{"compound": "Al3NP2", "space_group": "No. 156", "method": "r2SCAN meta-GGA", "average volume per atom [Å^3/atom]": 16.8}
{"compound": "YScInN3", "space_group": "P3m1", "system": "+3% shear strain between [11-20] and [1-100]", "method": "PET-OMat-S (machine-learned potential)", "ΔE vs. the undeformed cell [meV per atom]": 4.004, "shear stress [GPa]": 3.254}
{"compound": "GaScYN3", "space_group": "No. 44", "method": "BLYP", "directionally averaged hole effective mass (harmonic mean) [m0]": 0.663}
{"compound": "SnSe", "system": "free-standing 2D crystal, +1.5% in-plane biaxial strain", "method": "DFT (PBE)", "⟨dNN⟩ [Å]": 2.718, "geometric thickness (center to center of the outermost atoms) [Å]": 2.743, "minimum distance from Sn to its nearest neighbors [Å]": 2.718, "largest Sn–ligand distance in the first coordination shell [Å]": 3.334}
{"compound": "CuBr2", "space_group": "No. 164", "method": "rev-vdW-DF2", "net magnetic moment μ [μB per atom]": 0.33}
{"compound": "MgSiO3", "space_group": "C2/m", "method": "DFT-LDA", "cell length a [Å]": 12.32, "cell length b [Å]": 2.883, "c [Å]": 5.569, "calculated density [g/cc]": 3.431, "⟨dNN⟩ [Å]": 1.694, "conventional unit-cell parameter β [deg]": 100.7, "experiment": "MgSiO3 (orthoenstatite, Pbca): density 3.209 g/cm³"}
{"compound": "NbTaNa2O6", "space_group": "No. 123", "method": "DFT-LDA", "remark": "doubtful", "electron effective mass [m0]": 0.39}
{"compound": "Ge5Si9", "space_group": "No. 160", "method": "MACE-MPA-0 (machine-learned potential)", "second-order elastic constant C44 [GPa]": 39.56, "νH": 0.262, "empirically estimated Vickers hardness [GPa]": 6.903, "polycrystalline longitudinal sound velocity [km/s]": 6.433, "transverse acoustic velocity vT in polycrystalline form [km/s]": 3.656, "θD^el [K]": 436.1}
{"compound": "CdTeMoO6", "space_group": "P-421m", "system": "+2.4% biaxial strain in the (001) plane, other dimensions held", "method": "rev-vdW-DF2", "directionally averaged hole effective mass (harmonic mean) [m0]": 1.832, "ΔE vs. the undeformed cell [meV per atom]": 8.263, "average in-plane stress (tensile positive) [GPa]": 4.045}
{"compound": "Hf2TiKO6", "space_group": "No. 12", "method": "MACE-MPA-0 (machine-learned potential)", "bulk modulus B [GPa]": 87}
{"compound": "ZrGe3Si2N8", "space_group": "No. 5", "system": "ε_biax = +3% in the (001) plane", "method": "HSE06@PBE", "computed Eg^dir [eV]": 3.067}
{"compound": "face-centered cubic Mo", "method": "SCAN", "remark": "doubtful: the cell is unstable against strain in DFT", "second-order elastic constant C11 [GPa]": 68.64, "second-order elastic constant C12 [GPa]": 334.9, "second-order elastic constant C44 [GPa]": -45.33}
{"compound": "Co2PtNiSi4", "space_group": "Pm", "method": "DFT (PBEsol)", "cell length a [Å]": 5.180, "cell length b [Å]": 3.318, "c [Å]": 5.802, "calculated density [g/cc]": 8.059, "⟨dNN⟩ [Å]": 2.289, "conventional unit-cell parameter β [deg]": 90.23}
{"compound": "HfGeSi4N8", "space_group": "No. 82", "system": "-4.5% biaxial strain parallel to (001), zero out-of-plane strain", "method": "GFN1-xTB (tight binding)", "ΔE vs. the undeformed cell [meV per atom]": 60.89, "average in-plane stress (tensile positive) [GPa]": -20.98}
{"compound": "BiMnCs", "space_group": "No. 129", "method": "DFT-LDA", "highest spin magnetic moment among all atomic sites [μ_B]": 4.067, "experiment": "ordered moment 4.33 μB (for Mn, at 8.5 K, by neutron diffraction, on a powder)"}
{"compound": "ordered Hf0.75Zr0.25O2", "space_group": "No. 25", "system": "ε_biax = -1.6% in the (100) plane", "method": "DFT (PBE)", "electron effective mass [m0]": 0.82}